Q: What does HSE06@PBE give for Hf3ZrS8 [P-42m]?
A: The calculated minimum vertical band gap is 1.920 eV.

Task: estimate the PW91 result for MnFe3 [P4/mmm] (remark: doubtful: it includes the strain energy of another functional's geometry).
Answer: ΔH_f 0.08 eV per atom

Q: What does LDA give for LaB6 [Pm-3m]?
A: The DOS within ~0.2 eV of E_F is 0.117 states/eV per atom.

Q: What does PET-MAD-S 1.6 (machine-learned potential) give for AuSbS2 [P3m1]?
A: The cell volume per atom is 26.2 Å³ per atom.

Task: estimate the GGA-PBE result for SnGeHf2O8 [Cmm2] (at 2 GPa).
Answer: unit cell dimension a 6.708 angstrom, lattice constant b 6.718 angstrom, lattice parameter c 6.329 angstrom, D_calc 7.876 g/cc, nearest-neighbor distance averaged over all atoms 1.996 angstrom and minimum first-shell coordination distance d_min of Ge 1.940 angstrom

Q: What does r2SCAN+D3(BJ) give for Cd4Se2STe [Pmm2] (+1.5% uniaxial strain along [100])?
A: The directionally averaged hole effective mass (harmonic mean) is 0.259 mₑ.

Q: What does GW (G₀W₀@PBE) give for LaYO3 [P3m1]?
A: The calculated band-gap energy is 5.46 eV.

Task: estimate the PET-MAD-S 1.6+D3(BJ) (machine-learned potential) result for CdPtBr6 [R-3m].
Answer: frequency of the lowest Γ-point optical mode (negative values denote imaginary frequencies) -33.24 1/cm

Task: estimate the r2SCAN+D3(BJ) result for PCl3 [R-3] (pressure: 1 GPa).
Answer: unit cell dimension a 5.958 angstrom, D_calc 2.179 g/cc, nearest-neighbor distance averaged over all atoms 2.052 angstrom and P-site bond length averaged over the 3 nearest neighbours 2.052 angstrom

Q: What does PET-MAD-S 1.6 (machine-learned potential) give for Al4P3As [Pmm2]?
A: The cell volume per atom is 21.1 Å³ per atom.

Task: estimate the SCAN result for Mo2Pt3 [P-3m1] (remark: doubtful: it includes the strain energy of another functional's geometry).
Answer: ΔH_f 0.08 eV per atom

Task: estimate the GGA-PBEsol result for thortveitite-type In2Ge2O7 [C2/m] (uniaxial ε_[001] = -1.5%, ε_⊥ = 0).
Answer: nearest-neighbor distance averaged over all atoms 1.817 angstrom, minimum first-shell coordination distance d_min of Ge 1.729 angstrom and longest Ge–neighbour distance in the first coordination sphere 1.761 angstrom

Task: estimate the PET-OMAD-S (machine-learned potential) result for hexagonal LiZnSb (remark: without LO-TO splitting).
Answer: highest phonon wavenumber at q = 0 (without LO–TO splitting) 252 1/cm

Task: estimate the GGA-PBE result for HfVSe4 [P2/m] (pressure: 4 GPa).
Answer: DOS within ~0.2 eV of E_F 0.412 states/eV per atom, spin polarization around the Fermi energy 61.68 % and maximum atom-resolved spin moment 1.469 Bohr magnetons

Task: estimate the GGA-PBE result for BaCu2PCl [I4mm] (remark: without LO-TO splitting).
Answer: highest phonon wavenumber at q = 0 (without LO–TO splitting) 394 1/cm

Task: estimate the PET-OMat-S (machine-learned potential) result for NbRuRhCo [Pmmm] (remark: without LO-TO splitting).
Answer: highest phonon wavenumber at q = 0 (without LO–TO splitting) 213 1/cm

Q: What does GGA-PBEsol give for NaPt2S3 [R-3m]?
A: The K_0 is 40 GPa.

Q: What does GGA-PBEsol give for RbNaO8I2 [R-3m] (remark: doubtful)?
A: The ΔH_f is -0.76 eV per atom.

Task: estimate the LDA result for CaTiO3 [Pnma].
Answer: cell volume per atom 10.7 Å³ per atom
When it is measured, the volume is 11.18 Å³/atom (298 K, diffraction).

Task: estimate the PET-OMAD-S (machine-learned potential) result for Sn3Pb3Si2 [P3m1].
Answer: K_0 40 GPa

Task: estimate the LDA result for GaSb [Immm].
Answer: calculated band-gap energy 0.00 eV
When GaSb (zinc blende, F-43m) is measured, the band gap is 0.72 eV (300 K, optical absorption).

Task: estimate the GGA-PBE result for Hf2VN3 [P-3m1] (with the lattice vectors of Hf2ZrN3).
Answer: calculated band-gap energy 0.00 eV

Q: What does rev-vdW-DF2 give for Cu3Au-type HfRh3 ((001)-plane biaxial strain: -3.6%, cell clamped out of plane)?
A: The frequency of the lowest Γ-point optical mode (negative values denote imaginary frequencies) is 146.4 1/cm.

Task: estimate the LDA result for Ni2TlSe2 [I4/mmm].
Answer: cell volume per atom 18.6 Å³ per atom
Experimentally, Ni2TlSe2 (I4/mmm) has a volume of 20.28 Å³/atom (diffraction).

Q: What does MACE-MPA-0 (machine-learned potential) give for Ag3Cu3Sn2 [Pm] ((001) in-plane biaxial strain of -1.5%)?
A: The cell volume per atom is 16.8 Å³ per atom.

Q: What does WC give for Sc2InN3 [C2/m] (-2.4% biaxial strain in the (001) plane)?
A: The calculated band-gap energy is 0.69 eV.

Task: estimate the r²SCAN result for a 2D form of HfSe2.
Answer: electron affinity (EA) 4.90 eV

Task: estimate the r2SCAN+rVV10 result for GeSb2S2Te2 [R3m] ((0001) in-plane biaxial strain of +3%).
Answer: calculated minimum vertical band gap 0.574 eV

Q: What does GGA-PBE give for PdZrP2 [P4/nmm] (with the lattice vectors of NiZrP2)?
A: The nearest-neighbor distance averaged over all atoms is 2.541 angstrom and the Pd-site bond length averaged over the 8 nearest neighbours is 2.513 angstrom.

Task: estimate the GGA-PBEsol result for Ag2GeO2 [C2/c].
Answer: conduction-band effective mass 0.89 mₑ

Q: What does r²SCAN give for CdZnSe2 [P63mc] ((0001) in-plane biaxial strain of +3%)?
A: The strain energy E_s is 12.97 meV/atom and the mean in-plane stress σ_∥ (positive = tensile) is 2.719 GPa.

Q: What does EAM (force field) give for L10 PtPd [P4/mmm] ((001) in-plane biaxial strain of -1%)?
A: The strain energy E_s is 2.012 meV/atom and the mean in-plane stress σ_∥ (positive = tensile) is -2.198 GPa.